Computed values

cubic ZrPtSi (F-43m), germanium-on-silicon substitution, 1 out of 8; DFT (PBEsol); lattice constant a: 6.075 Å; mean distance from the doped site to its 4 nearest neighbours: 2.660 Å; change in volume per atom: 0.363 %
β-lutetium disilicate; DFT (PBE); lattice constant a: 6.817 Å; lattice constant b: 8.944 Å; lattice constant c: 4.780 Å; density: 6.040 g/cm³; mean distance to the nearest neighbour: 1.749 Å; β of the conventional cell: 102.2 ° [experiment: a = 6.762, b = 8.835, c = 4.711 Å (293 K, X-ray diffraction, on the paper's own axes), density 6.23 g/cm³ (thortveitite type, monoclinic)]
monoclinic CdZnV2O7 (C2); DFT (PBE); lattice constant a: 7.030 Å; lattice constant b: 8.785 Å; lattice constant c: 4.988 Å; density: 4.364 g/cm³; mean distance to the nearest neighbour: 1.793 Å; β of the conventional cell: 104.6 °
orthorhombic K2TiWO6 (Amm2), chlorine-on-oxygen substitution (next to 1 W), 1 out of 18; DFT (PBEsol); lattice constant a: 7.867 Å; lattice constant b: 5.752 Å; lattice constant c: 5.746 Å; mean distance from the doped site to its nearest neighbour: 2.529 Å; change in volume per atom: 5.045 %
rhombohedral ordered Mg0.5Zn0.5O (R-3m), fluorine-on-oxygen substitution, 1 out of 14; DFT (PBE); lattice constant a: 3.070 Å; lattice constant c: 15.00 Å; mean distance from the doped site to its 6 nearest neighbours: 2.291 Å; change in volume per atom: 3.106 %
trigonal ordered CrSe0.5Te0.5 (P-3m1); DFT (PBE); lattice constant a: 3.954 Å; lattice constant c: 12.61 Å
tetragonal Ag9InSnSb (P4mm); DFT (PBE); lattice constant a: 4.237 Å; lattice constant c: 12.97 Å
PbSi2Ge3 (P3m1), P substituting for Ge (next to 1 Pb and 3 Si), under +0.75% of biaxial strain in the (0001) plane ({111} on the underlying cubic axes), 1 in 12; DFT (PBE); lattice constant a: 4.157 Å; lattice constant c: 10.24 Å; mean distance from the doped site to its 4 nearest neighbours: 2.537 Å; change in volume per atom: -0.513 %
monoclinic CuCrBr4 (P2/m); rVV10; lattice constant a: 5.989 Å; lattice constant b: 3.726 Å; lattice constant c: 6.685 Å; density: 4.849 g/cm³; mean distance to the nearest neighbour: 2.572 Å; β of the conventional cell: 92.65 °
Sc3InAlN5 (Cm); DFT (r2SCAN); lattice constant a: 10.47 Å; lattice constant b: 3.149 Å; lattice constant c: 7.684 Å
trigonal InGaAlN3 (P3m1), silicon-on-gallium substitution, 1 out of 4; DFT (PBEsol); lattice constant a: 3.246 Å; lattice constant c: 8.084 Å; mean distance from the doped site to its 4 nearest neighbours: 1.811 Å; change in volume per atom: -0.753 %
hexagonal ordered Sn0.5Ge0.5 (P63mc); DFT (PBEsol); lattice constant a: 4.312 Å; lattice constant c: 7.090 Å; density: 5.566 g/cm³; mean distance to the nearest neighbour: 2.643 Å; mean distance from Sn to its 4 nearest neighbours: 2.647 Å